First-principles data

formula & symmetry & system & method & remark & result & expt. \\
\hline
Sb$_{4}$Te$_{3}$ & R$\bar{3}$m & Se$_{Te}$ (3-fold site), x_Se = 3.7% & PBEsol & - & computed energy gap between occupied and unoccupied states 0.000 eV & - \\
intermetallic LaSc$_{2}$Al$_{3}$ & P4/mmm & - & PBEsol & - & computed band gap E$_{g}$ 0.00 eV & - \\
Pt4AgTe8 & I-4m2 & Se substituting for Te (4-fold site), 1 in 16 & LDA & - & DOS near E$_{F}$ (about ±0.4 eV) 0.429 states/eV per atom & - \\
intermetallic TaNb$_{3}$Mo(100) surface & P$\bar{1}$ & 10.3 Å thick film & HSE06 & - & DOS near E$_{F}$ (about ±0.2 eV) 0.792 states/eV per atom & - \\
intermetallic NbVNi$_{6}$ & P$\bar{6}$m2 & - & HSE06 & - & bulk modulus B$_{0}$ 232 GPa & - \\
AlAs$_{2}$In$_{2}$N & I$\bar{4}$m2 & - & PBEsol & - & Hill shear modulus 33.61 GPa; E$_{Hill}$ 88.32 GPa; stiffness matrix element C11 134.3 GPa; stiffness matrix element C12 42.96 GPa; stiffness matrix element C13 63.55 GPa; stiffness matrix element C33 103.7 GPa & - \\
L12 AuCu3 & Pm-3m & Lu substituting for Au, 1 in 8 & HSE06 & - & DOS near E$_{F}$ (about ±0.4 eV) 0.242 states/eV per atom & - \\
scandium molybdenum nitride Sc$_{5}$MoN$_{6}$ & C2/m & (010) facet, 14.0 Å thick film & r²SCAN & - & mean distance to the closest neighbouring atom 2.129 angstrom; z$_{max}$ − z$_{min}$ of the slab's atomic positions 12.31 angstrom; shortest interatomic contact 1.965 angstrom & - \\
magnesium yttrium rhodium silicide MgYRh$_{2}$Si$_{2}$ & C2/m & - & HSE06 & - & DOS near E$_{F}$ (about ±0.4 eV) 0.339 states/eV per atom & - \\
Na5CuAs2 & C2/m & - & M06-HF & - & computed band gap E$_{g}$ 4.77 eV & - \\
CaFeNP & P4/nmm & - & r2SCAN-L & - & volume 13.4 Å³ per atom & - \\
CdHg$_{4}$STe$_{4}$(100) surface & Imm2 & 6.8 Å thick film & GAM & - & ionisation energy 5.01 eV & - \\
vacancy-ordered double perovskite cesium hexabromotellurate & Fm$\bar{3}$m & I$_{Br}$, 1/24 substitution & DD-r2SCANH & - & computed largest spacing between adjacent energy levels near the Fermi level 3.682 eV; computed energy gap between occupied and unoccupied states 3.682 eV & undoped Cs2TeBr6 (Fm-3m): optical gap 2.2 eV (optical) \\
AlCTa$_{2}$ MAX phase & - & Hg$_{Al}$, 1/8 substitution & HSE12 & - & DOS near E$_{F}$ (about ±0.4 eV) 0.249 states/eV per atom & - \\
Cd$_{4}$STe$_{4}$Zn(100) surface & Imm2 & 6.7 Å thick film & HSE06 & doubtful: it includes the strain energy of another functional's geometry & surface energy σ 0.28 J m⁻² & - \\
silver sulfide AgS$_{2}$ & Pa$\bar{3}$ & Ag$_{S}^{0}$, periodic cell with 24 atoms & r²SCAN & - & DOS near E$_{F}$ (about ±0.4 eV) 0.442 states/eV per atom & - \\